First-principles data

Formula, Symmetry, System, Functional, Remark, Result, experiment
TaMoSe4, -, sheet, DFT-PBEsol, -, WF 5.46 eV, -
orthorhombic MgGeN2 (1 0 0), -, 5.6 Å thick film, HSE06@PBE, -, theoretical lowest direct band-gap energy E_dir 2.670 eV, "MgGeN2 (Pna21): band gap 4.28 eV (film, optical transmittance)"
monoclinic PtPdGeSi (0 1 0), P21/m, 3.6 Å thick film, DFT-PBEsol, -, electronic DOS in a window of about ±0.2 eV centered on the Fermi energy 0.628 states/eV per atom, -
hexagonal MoWN2 (molybdenum tungsten nitride), P-6m2, -, DFT-r2SCAN, -, electronic DOS in a window of about ±0.4 eV centered on the Fermi energy 0.509 states/eV per atom, -
orthorhombic Cd3TeS2, Cmc21, -, DFT-PBEsol, doubtful, static dielectric constant 10.7, -
tetragonal Rb3KH2F2, I4/mmm, "neutral F monovacancy, cell size N_atoms = 32", r2SCAN+D3(BJ)-ATM, -, M_tot per cell 1 μ_B; largest local spin magnetic moment μ_spin 0.017 μ_B, -
tetragonal NbTiO4 (niobium titanium oxide), I-4m2, -, optB86b-vdW+U, -, electronic DOS in a window of about ±0.2 eV centered on the Fermi energy 0.239 states/eV per atom; spin polarization ratio near the Fermi energy 69.91 %; largest local spin magnetic moment μ_spin 0.680 μ_B, -
beta-Si3N4, P63/m, "neutral Si self-interstitial, cell size N_atoms = 28", HSE06@PBE, -, theoretical widest band gap in the vicinity of the Fermi level 2.103 eV; theoretical HOMO-LUMO energy gap ΔEHL 1.871 eV, undoped Si3N4 (amorphous): band gap 5.0 eV (298 K)
rhombohedral Al2PAs, R3m, "neutral interstitial Li atom, cell size N_atoms = 28", DFT-r2SCAN, -, displacement d_max of the most displaced host atom 0.060 Å, -
monoclinic CdZnSe2 (cadmium zinc selenide), Cm, "(0 1 0) surface plane, 4.1 Å thick film", DFT-PBE, -, E_vac − E_VBM 5.90 eV, -
cubic Mg2Si (magnesium silicide), Fm-3m, -, WC, doubtful: the gap is so narrow that the bands may be crossed or inverted, theoretical band gap 0.09 eV, "band gap 0.77 eV (antifluorite, 0 K, indirect)"
SnSi3, P-4m2, "neutral Sn-on-Si antisite (next to 4 Si), 32-atom cell, Sn-rich", SevenNet-0 (machine-learned potential), -, formation energy E_f 0.65 eV, -
rhombohedral GaInO3 (gallium indium oxide), R32, "neutral In on the Ga site, cell size N_atoms = 40", vdW-DF2, -, theoretical widest band gap in the vicinity of the Fermi level 1.683 eV; theoretical HOMO-LUMO energy gap ΔEHL 1.683 eV, "undoped GaInO3 (β-Ga2O3 type, C2/m): band gap 3.3 eV (approximate)"
BaSnF4, P4/nmm, "sheet, 2 layers", PBE+D3(BJ), -, electron affinity 2.12 eV, -
trigonal SrPb2MgNb2O9, P-3m1, -, r2SCAN+rVV10, -, atomic volume 12.9 A^3/atom, -
monoclinic Cs2Mg2Br3I3, Pm, -, DFT-PBEsol, -, average distance between Br and its 2 nearest neighbours 2.644 Å, -